Simulation summary

According to PBE, the (11-20) surface of LiCuClBr (P3m1) (7.8 Å film) has a calculated bandgap of 2.45 eV.

At the LDA (VWN) level, a nanosheet of r-boron nitride (R3m) (3-layer stack) shows a calculated bandgap of 4.05 eV. When BN (R3m) is measured, the optical gap is 6.15 eV (film, 1 layer, 4 K, deep-UV reflectance contrast).